DFT results

Task: estimate the HISS result for MgNi$_{3}$ (P-4m2, no. 115).
Answer: DOS within ~0.4 eV of E$_{F}$ 0.528 states/eV per atom

Task: estimate the DFT-PBEsol result for In$_{5}$As$_{4}$Sb (Imm2, no. 44).
Answer: arithmetic mean of the Voigt and Reuss shear moduli 25.10 GPa, polycrystalline Young's modulus (Hill) 64.95 GPa, ν$_{H}$ 0.294, Vickers hardness (empirical model) 3.791 GPa, v$_{L}$ (polycrystal) 3.908 km/s and transverse acoustic velocity v$_{T}$ in polycrystalline form 2.113 km/s

Q: What does DFT-HSE06 give for the (010) surface of SnSiGe2 (Imm2) (13.6 Å film, hydrogen-capped)?
A: The calculated VBM–CBM gap is 0.47 eV.

Q: What does DFT (LDA) give for a two-dimensional (2D) nanosheet of Ga$_{2}$SeS (R3m, no. 160) (1L) (remark: doubtful)?
A: The electron affinity (EA) is 4.20 eV.

Task: estimate the DFT-r2SCAN result for a (110) slab of Ca$_{2}$La$_{3}$Ir$_{2}$ (C2/m, no. 12) (11.2 Å slab).
Answer: surface energy γ 0.82 J/m^2

Task: estimate the DFT-PBEsol result for a (11-20) slab of Pt$_{3}$Pd$_{2}$Zn$_{4}$ (P-3m1, no. 164) (8.5 Å slab).
Answer: WF 4.99 eV

Task: estimate the DFT-HSE06 result for In substituting for Zn (site 3 of 3) in Zn3S2Se (Cmc21) (8.33% In) (remark: doubtful).
Answer: total spin moment m$_{s}$ of the cell 0.000 μ_B and maximum local spin moment 0.000 μ_B

Q: What does DFT-r2SCAN give for PdAs2 (Pa-3)?
A: The mean atomic volume is 18.2 Å³ per atom.
In experiments on PdAs2 (Pa-3), the volume is 17.81 Å³/atom (diffraction).